## CoAuCuSn3 (space group P-3m1)
PBEsol results
volume: 19 Å³/atom

## tetragonal scheelite BVO (space group I41/a)
r2SCAN results
volume: 13 Å³/atom
lab value: BiVO4 (Pbcn): volume 13.44 Å³/atom (diffraction)

## SrAuZn3 (space group I4mm)
PET-OMat-S (machine-learned potential) results
volume: 21 Å³/atom

## orthorhombic PuNiC2 (space group Amm2)
PBEsol results
volume: 12 Å³/atom

## monoclinic ZrTeSe (space group Cm)
PBEsol results
volume: 23 Å³/atom

## Mg3RhCu2 (space group P4/mmm)
r2SCAN results
volume: 15 Å³/atom

## monoclinic Au4Ag2Cd3 (space group C2/m)
r2SCAN results
volume: 19 Å³/atom

## monoclinic Sc2BiSbTe6 (space group Cm)
PET-OMAD-S+D3(BJ) (machine-learned potential) results
volume: 29 Å³/atom

## hexagonal La3MnGaS7 (space group P63)
r2SCAN+rVV10 results
remark: not the ground state
volume: 23 Å³/atom
lab value: volume 22.68 Å³/atom (diffraction)

## trigonal barium antimonate (space group P-31m)
TM results
volume: 16 Å³/atom
lab value: volume 15.59 Å³/atom (294 K, diffraction)

## Ag2SiSeTe2 (space group Cmc21)
HSE06 results
volume: 29 Å³/atom

## La4AlSbSeS (space group P-1)
PBEsol results
volume: 29 Å³/atom